Computed values

wurtzite aluminium arsenide, (10-10) facet, film 17.4 angstroms in thickness; SevenNet-0+D3(BJ) (machine-learned potential); surface energy 0.77 J m-2
MoWTe₄ in P-6m2, Al_Mo center, 1 in every 4 substituted; rev-vdW-DF2 (remark: doubtful: the moment doesn't fit the electron count, so bands are partly filled on this k-mesh); total magnetization of the cell 2.336 μB; largest on-site spin moment 0.393 μB
TiSiN₂O in Cm; PBE0; calculated VBM–CBM gap 4.14 eV
VPBr in P6₃mc, two-dimensional structure, 2-layer stack; r²SCAN+rVV10 (remark: doubtful); work function φ 5.45 eV
rock-salt PbSe in Fm-3m; DFT (PBE); formation energy per atom -0.57 eV per atom; vs experiment: formation enthalpy -102.9 kJ/mol, or -0.5332 eV/atom (298 K)
Rh in Fm-3m; PET-OMAD-S (machine-learned potential); volume 13.5 Å3/atom; vs experiment: volume 13.75 Å³/atom (diffraction)
aluminium antimonide (AlSb), (110) facet, film 8.7 angstroms in thickness; RPBE; E_vac − E_CBM 4.14 eV; vs experiment: electron affinity 3.6 eV (single crystal, (110) face, 300 K)
GaPtFeMn in F-43m; MACE-MPA-0 (machine-learned potential); formation energy per atom -0.30 eV per atom
PbSn₃In₄ in I-42m; MACE-MPA-0 (machine-learned potential); formation energy per atom 0.06 eV per atom
magnesium antimonate (MgSb₂O₆) in P4₂/mnm, V_Mg× center, 36-site supercell; revTPSS (remark: doubtful: the moment doesn't fit the electron count, so bands are partly filled on this k-mesh); total magnetization of the cell 1.11 μB; largest on-site spin moment 0.369 μB
hcp palladium, (10-10) facet, film 7.1 angstroms in thickness; DFT-LDA (remark: doubtful: it includes the strain energy of another functional's geometry); surface energy 1.85 J m-2; vs experiment: Pd (fcc, Fm-3m): mean surface energy 2.1 J/m²
vacancy-ordered double perovskite Rb2TiCl6 in Fm-3m; DFT-LDA (remark: doubtful: it includes the strain energy of another functional's geometry); formation energy per atom -2.09 eV per atom; vs experiment: formation enthalpy -1767 kJ/mol
Ta2AsP in Imm2, (010) surface, 8.5 Å film; RPBE; work function φ 4.59 eV
Au₂Ba in P6/mmm, (11-20) facet, film 12.0 angstroms in thickness; DFT-LDA; work function φ 3.66 eV
SnHfS₄ in P3m1; rev-vdW-DF2; cell length a 3.648 Å; lattice constant c 11.82 Å
Al₂GaIn₃As₆ in P3m1, V_Al× center (site 2 of 2), 36-site supercell; r2SCAN meta-GGA; average displacement of first-nearest-neighbor atoms away from the defect site -0.569 Å; largest displacement magnitude among host-lattice atoms 2.135 Å
rocksalt scandium(III) nitride, Liᵢ× center, supercell size: 32 atoms, chemical potential limit: N-rich; r2SCAN meta-GGA; formation enthalpy 2.59 eV
tetragonal zircon BiVO4 in I41/amd, (110) surface, 10.5 Å film; DFT (PBE); E_vac − E_CBM 5.14 eV
GeSi₂C₂Sn in Cm, (010) facet, film 5.1 angstroms in thickness; r2SCAN meta-GGA; work function φ 5.09 eV
Ga₂SeS in P-3m1; HSEsol; calculated VBM–CBM gap 1.94 eV
Co₂GeSi in P2₁, (001) facet, film 13.4 angstroms in thickness; DFT (PBEsol); work function φ 4.60 eV
Fe₂MoB₄ in Immm, (001) facet, film 18.8 angstroms in thickness; SevenNet-l3i5 (machine-learned potential); surface energy 2.40 J m-2
monoclinic caustic soda; DFT (PBEsol); formation energy per atom -1.37 eV per atom; vs experiment: NaOH (α, Cmcm): formation enthalpy -426.6 kJ/mol (298 K)
HfSiC₂ in R3m, (11-20) facet, film 8.2 angstroms in thickness; DFT (PBE); IP 3.76 eV
NbTiZrN₃ in Imm2, (010) facet, film 8.8 angstroms in thickness; r2SCAN meta-GGA; average nearest-neighbor distance 2.146 Å; slab thickness between the outermost nuclei 6.939 Å; shortest nearest-neighbor distance 2.100 Å
CoIrSi₂ in P2₁, (100) facet, film 13.7 angstroms in thickness; DFT (PBEsol); average nearest-neighbor distance 2.327 Å; slab thickness between the outermost nuclei 12.66 Å; shortest nearest-neighbor distance 2.261 Å
trihafnium tetranitride (Hf₃N₄) in I4₁/amd, Al_Hf center (4-fold site), 1 in every 12 substituted; LAK (remark: doubtful: it includes the strain energy of another functional's geometry); substitution energy 3.66 eV
Sr₂CN₂Cl₂ in C2/m; HSE06@PBE; calculated VBM–CBM gap 5.54 eV
ZrO2, (100) film, about 8 Å thick; DFT (PBEsol); cell length a 3.570 Å; length of lattice vector b 3.570 Å; average nearest-neighbor distance 2.019 Å; separation of the outermost nuclei along the surface normal 7.188 Å
germanium (Ge), (001) facet, 17.1 Å slab, dangling bonds saturated with H; DFT (PBE); E_vac − E_CBM 4.14 eV
SnAuCu, (001)-oriented film, around 13 angstroms thick, outermost tin swapped out for indium; AM05; calculated VBM–CBM gap 0.00 eV
VScSi₄ in F222, (110) facet, film 8.4 angstroms in thickness; DFT (PBE); average DOS within approximately ±0.2 eV of the Fermi level 0.731 states/eV per atom